Calculated properties

crystal & space group & measured & functional & result \\
\hline
Eu$_2$O$_2$(SO$_4$) & C2/c, monoclinic & - & vdW-DF-cx & lattice constant a 13.599 Å; lattice constant b 4.211 Å; lattice constant c 8.160 Å; cell angle β 107.83 degrees \\
CuSe$_3$Br & Pmna, orthorhombic & - & r2SCAN & bulk modulus 21 GPa \\
CoBr2 & P-3m1 & CoBr2 (P-3m1): band gap 3.0 eV (film, 1 layer, scanning tunnelling spectroscopy) & r2SCAN & computed least direct gap 1.59 eV \\
KEuGeS$_4$ & P2$_1$, monoclinic & - & optB88-vdW & spin moment of Eu 6.40 μB \\
BN & F$\bar{4}$3m, cubic & a = 3.615 Å (zinc blende, 295 K, single-crystal x-ray diffraction) & HSE06+D3 & lattice constant a 3.580 Å \\
gahnite (ZnAl$_2$O$_4$) & - & shear modulus 95.1 GPa (gahnite, Voigt-Reuss-Hill average, Brillouin scattering), Young's modulus 230 GPa (ceramic), C11 295 GPa (spinel, single crystal, 298 K, Brillouin scattering), C12 163 GPa (spinel, single crystal, 298 K, Brillouin scattering) & PBE & isotropic shear modulus 100 GPa; isotropic Young's modulus 256 GPa; isotropic Poisson's ratio 0.274; elastic constant C11 273 GPa; elastic constant C12 146 GPa; elastic constant C13 146 GPa \\
spinel MnV$_2$O$_4$ & - & a = 8.518 Å (cubic spinel, 298 K) & PBEsol & lattice constant a 8.337 Å \\
α-B$_6$O & - & - & rVV10 & formation energy -0.74 eV/atom \\